Simulation summary

With PBEsol+D3(BJ), we obtain for a neutral F monovacancy in K4H3F (space group I4/mmm) (32-atom simulation cell) a calculated widest gap near the Fermi level of 2.329 eV and a calculated gap between filled and empty levels of 0.672 eV.
Calculations on Ge substituting for Si (site 2 of 2) in 4H-SiC (space group P63mc) (1 in 16) with GFN1-xTB (tight binding) yield a calculated widest gap near the Fermi level of 2.488 eV and a calculated gap between filled and empty levels of 2.488 eV. In the lab, undoped SiC (4H polytype, P63mc) shows a band gap of 3.26 eV.
With r2SCAN, we obtain for Y2CoNiO6 (space group R-3) a calculated widest gap near the Fermi level of 0.321 eV and a calculated gap between filled and empty levels of 0.291 eV.
Calculations on IrPTe (space group Pbca) with r2SCAN0 yield a calculated widest gap near the Fermi level of 2.345 eV and a calculated gap between filled and empty levels of 2.345 eV.
With HSE06, we obtain for Se on the As site in Zn2Si2P3As (space group C2) (on 1 of 4 sublattice sites) a calculated widest gap near the Fermi level of 1.606 eV and a calculated gap between filled and empty levels of 0.000 eV.
With HSE06+D3(BJ), we obtain for ScBiSe3 (space group R3m) a calculated widest gap near the Fermi level of 1.464 eV and a calculated gap between filled and empty levels of 1.464 eV.
With LDA, we obtain for Br substituting for S (site 2 of 3) in NaAlP2S6 (space group Fdd2) (1 in 24) (remark: doubtful) a calculated widest gap near the Fermi level of 1.147 eV.
With PBEsol, we obtain for Cd substituting for Ti in karrooite (MgTi2O5) (space group Cmcm) (1 in 12) a calculated widest gap near the Fermi level of 2.344 eV and a calculated gap between filled and empty levels of 0.139 eV. In the lab, undoped MgTi2O5 (Cmcm) shows a band gap of 3.6 eV (298 K).
Calculations on ordered CdS0.8Te0.2 (space group I-4m2) with r2SCAN yield a calculated widest gap near the Fermi level of 0.906 eV and a calculated gap between filled and empty levels of 0.906 eV. In the lab, CdS0.8Te0.2 (alloy) shows an optical gap of 2.0 eV (film, direct allowed transition, Tauc plot).
With r2SCAN, we obtain for a neutral S monovacancy (site 6 of 8) in BeCdZn2S4 (space group Cm) (32-atom simulation cell) a calculated widest gap near the Fermi level of 1.843 eV and a calculated gap between filled and empty levels of 1.843 eV.
Calculations on Ag substituting for Ta in KTaO3 (space group Pm-3m) (25% Ag) with WC (remark: doubtful: the moment doesn't fit the electron count, so bands are partly filled on this k-mesh) yield a calculated widest gap near the Fermi level of 2.176 eV and a calculated gap between filled and empty levels of 0.000 eV. Experiment gives KTaO3 (Pm-3m) a band gap of 3.5 eV (n-type).
Calculations on a neutral Sb monovacancy (site 3 of 3) in ordered AlAs0.25Sb0.75 (space group I-42m) (32-atom simulation cell) with HSE06 (remark: doubtful: a missing or small moment may come from starting with too little spin, or none) yield a calculated widest gap near the Fermi level of 0.339 eV, a calculated gap between filled and empty levels of 0.000 eV, a net spin moment of the cell of 0.000 μB and a largest spin moment on one atom of 0.000 μB.
Calculations on Fe on the Sn site in Sr2SnO4 (space group Cmce) (on 1 of 4 sublattice sites) with r2SCAN (remark: doubtful) yield a calculated widest gap near the Fermi level of 1.064 eV. When undoped Sr2SnO4 (Cmce) is measured, the optical gap is 4.6 eV (roughly, at an unstated temperature, by optical absorption).
With r2SCANh, we obtain for F on the O site (next to 1 Cr) in In2CrTeO8 (space group Cmmm) (on 1 of 16 sublattice sites) (remark: doubtful) a calculated widest gap near the Fermi level of 1.378 eV.
Calculations on KNaTiF6 (space group P312) with HSE06 yield a calculated widest gap near the Fermi level of 7.319 eV and a calculated gap between filled and empty levels of 7.319 eV.
Calculations on a neutral Ge antisite on the Si site (next to 4 Sn) in Sn2Ge5Si5 (space group P-4m2) (48-atom simulation cell) with SCAN0 yield a calculated widest gap near the Fermi level of 1.521 eV and a calculated gap between filled and empty levels of 1.521 eV.
With HSE06+D3(BJ), we obtain for TeBr4 (space group C2/c) a calculated widest gap near the Fermi level of 2.955 eV and a calculated gap between filled and empty levels of 2.955 eV.
Calculations on TiSn3S6Se2 (space group P3m1) with HSE06+D3(BJ) yield a calculated widest gap near the Fermi level of 1.030 eV and a calculated gap between filled and empty levels of 1.030 eV.
Calculations on Si on the C site in a sheet of CoC4N2H4Cl2 (on 1 of 8 sublattice sites) with HISS (remark: doubtful: the run may have ended in a false, metastable or unconverged electronic or spin state) yield a calculated widest gap near the Fermi level of 2.712 eV, a calculated gap between filled and empty levels of 2.712 eV, a net spin moment of the cell of 4 μB and a largest spin moment on one atom of 2.696 μB.
With rVV10, we obtain for Sb2Se2Te (space group R3m) a calculated widest gap near the Fermi level of 0.274 eV and a calculated gap between filled and empty levels of 0.274 eV.
With B3PW91, we obtain for Ti on the La site in hexagonal La2O3 (space group P-3m1) (on 1 of 18 sublattice sites) a calculated widest gap near the Fermi level of 3.530 eV, a net spin moment of the cell of 1 μB and a largest spin moment on one atom of 0.810 μB. In experiments on undoped La2O3 (P-3m1), the band gap is 6.0 eV (approximate).
Calculations on S on the O site (next to 3 Ga) in ZnGa2GeO6 (space group P-3m1) (on 1 of 24 sublattice sites) with PBE0 yield a calculated widest gap near the Fermi level of 1.955 eV and a calculated gap between filled and empty levels of 1.955 eV.
With HSE06, we obtain for a neutral Se monovacancy (site 5 of 7) in ordered ZnS0.125Se0.875 (space group R3m) (48-atom simulation cell) a calculated widest gap near the Fermi level of 2.372 eV and a calculated gap between filled and empty levels of 2.372 eV.
With HSEsol, we obtain for Ru on the Cd site in cinnabar-type CdTe (on 1 of 12 sublattice sites) a calculated widest gap near the Fermi level of 0.541 eV, a calculated gap between filled and empty levels of 0.541 eV, a net spin moment of the cell of 2 μB and a largest spin moment on one atom of 1.560 μB. Experimentally, undoped CdTe (phase not stated) has a band gap of 1.44 eV (298 K, one of two polymorphs).